DFT-PBEsol run on Li4NCl in R-3m, -1% biaxial strain in the (0001) plane (remark: without LO-TO splitting) finished: highest zone-center phonon frequency = 615 cm⁻¹
PET-OMAD-S (machine-learned potential) run on PbSi₇C₄Ge₄ in P3m1 (remark: without LO-TO splitting) finished: highest zone-center phonon frequency = 734 cm⁻¹
optB88-vdW run on 4H-Ge in P63/mmc (remark: without LO-TO splitting) finished: highest zone-center phonon frequency = 263 cm⁻¹ [measured: Ge (diamond, Fd-3m): highest zone-centre phonon = 300.7 cm⁻¹ (single crystal, 298 K, Raman scattering)]
PBE+D3(BJ) run on ordered W₀.₅Mo₀.₅O₂ in P6̄m2 (remark: without LO-TO splitting) finished: highest zone-center phonon frequency = 719 cm⁻¹
DFT-r2SCAN run on 2H-copper aluminum oxide, +1.2% biaxial strain parallel to (0001) (remark: without LO-TO splitting) finished: highest zone-center phonon frequency = 848 cm⁻¹ [measured: unstrained CuAlO2 (rhombohedral delafossite, R-3m): highest zone-centre phonon = 767.2 cm⁻¹ (Raman spectroscopy)]
DFT-PBE run on TaCrC₂ in P4/mmm (remark: without LO-TO splitting) finished: highest zone-center phonon frequency = 642 cm⁻¹
DFT-PBE run on Ga3P2Sb in P3m1 (remark: without LO-TO splitting) finished: highest zone-center phonon frequency = 342 cm⁻¹ [measured: Ga3P2Sb (alloy, F-43m): highest zone-centre phonon = 335 cm⁻¹ (film, Raman scattering)]
PET-MAD-S 1.6 (machine-learned potential) run on AuAlTe2 in R-3m (remark: without LO-TO splitting) finished: highest zone-center phonon frequency = 256 cm⁻¹
DFT-PBEsol run on CdPd₂La₂ in P4/mbm (remark: without LO-TO splitting) finished: highest zone-center phonon frequency = 147 cm⁻¹
MACE-MPA-0 (machine-learned potential) run on RuPtMn2 in F-43m (remark: not the ground state; without LO-TO splitting) finished: highest zone-center phonon frequency = 168 cm⁻¹
EAM (force field) run on MoTi in Cmmm (remark: doubtful: it relaxed to a cell whose proportions differ from the given one's by over 8%; without LO-TO splitting) finished: highest zone-center phonon frequency = 294 cm⁻¹
SevenNet-0 (machine-learned potential) run on V₄CN₃ in Cmmm (remark: doubtful: it relaxed to a cell whose proportions differ from the given one's by over 8%; without LO-TO splitting) finished: highest zone-center phonon frequency = 688 cm⁻¹
SevenNet-l3i5 (machine-learned potential) run on Hf₃SrBa₂O₉ in P4/mmm (remark: without LO-TO splitting) finished: highest zone-center phonon frequency = 748 cm⁻¹
MACE-MPA-0 (machine-learned potential) run on anti-NiAs-type niobium nitride, +3% [0001] uniaxial strain (remark: without LO-TO splitting) finished: highest zone-center phonon frequency = 571 cm⁻¹
DFT-PBE run on ordered Hg₀.₅Zn₀.₅Se in P3m1 (remark: without LO-TO splitting) finished: highest zone-center phonon frequency = 195 cm⁻¹
MACE-MPA-0 (machine-learned potential) run on RuZrBa₂O₆ in Fm3̄m (remark: without LO-TO splitting) finished: highest zone-center phonon frequency = 728 cm⁻¹
DFT-r2SCAN run on MoTiN₂ in Pmm2 (remark: without LO-TO splitting) finished: highest zone-center phonon frequency = 626 cm⁻¹
Stillinger-Weber (force field) run on Cd₅SSe₂Te₂ in R3m (remark: without LO-TO splitting) finished: highest zone-center phonon frequency = 346 cm⁻¹
DFT (LDA) run on ZrGeTe in P4/nmm, +2.4% uniaxial strain along [001], other dimensions held (remark: without LO-TO splitting) finished: highest zone-center phonon frequency = 232 cm⁻¹
PET-MAD-S 1.6 (machine-learned potential) run on ordered W₀.₅Mo₀.₅O₃ in P4mm, -0.75% biaxial strain parallel to (001) (remark: without LO-TO splitting) finished: highest zone-center phonon frequency = 1015 cm⁻¹
PBE+D3(BJ) run on NaSbTe2 in R-3m (remark: doubtful; without LO-TO splitting) finished: highest zone-center phonon frequency = 280 cm⁻¹
MACE-MPA-0+D3(BJ) (machine-learned potential) run on GeHfO₄ in Cmmm (remark: without LO-TO splitting) finished: highest zone-center phonon frequency = 781 cm⁻¹
SevenNet-l3i5 (machine-learned potential) run on ordered W₀.₂₅Mo₀.₇₅Si₂ in C2/m (remark: without LO-TO splitting) finished: highest zone-center phonon frequency = 468 cm⁻¹
PET-OMat-S (machine-learned potential) run on ZrSSe, atomically thin sheet (remark: without LO-TO splitting) finished: highest zone-center phonon frequency = 313 cm⁻¹
DFT-PBEsol run on Al₂Co in P3̄m1, 8 GPa (remark: without LO-TO splitting) finished: highest zone-center phonon frequency = 391 cm⁻¹
DFT-r2SCAN run on titanium dioxide in C222₁ (remark: without LO-TO splitting) finished: highest zone-center phonon frequency = 1017 cm⁻¹ [measured: TiO2 (rutile, P42/mnm): highest zone-centre phonon = 826 cm⁻¹ (single crystal, B2g mode)]
PET-OMat-S (machine-learned potential) run on L21 InCu₂La, under uniaxial strain of -4.5% in the [111] direction, other dimensions fixed (remark: without LO-TO splitting) finished: highest zone-center phonon frequency = 162 cm⁻¹
DFT (LDA) run on rock-salt SnSb in Fm-3m (remark: without LO-TO splitting) finished: highest zone-center phonon frequency = 87 cm⁻¹
DFT-PBE run on double perovskite Ba2MgWO6 in Fm-3m, -4.5% uniaxial strain along [001], other dimensions held (remark: without LO-TO splitting) finished: highest zone-center phonon frequency = 831 cm⁻¹ [measured: unstrained Ba2MgWO6 (Fm-3m): highest zone-centre phonon = 812 cm⁻¹ (powder, Raman)]
PET-MAD-S 1.6 (machine-learned potential) run on CaZn₂PBi in Pmmm (remark: without LO-TO splitting) finished: highest zone-center phonon frequency = 291 cm⁻¹
rigid-ion Morse (force field) run on ZnSiO3 in Cm (remark: without LO-TO splitting) finished: highest zone-center phonon frequency = 961 cm⁻¹
PET-OMat-S+D3(BJ) (machine-learned potential) run on ordered Hf₀.₅Ti₀.₅S₂ in P3̄m1 (remark: without LO-TO splitting) finished: highest zone-center phonon frequency = 356 cm⁻¹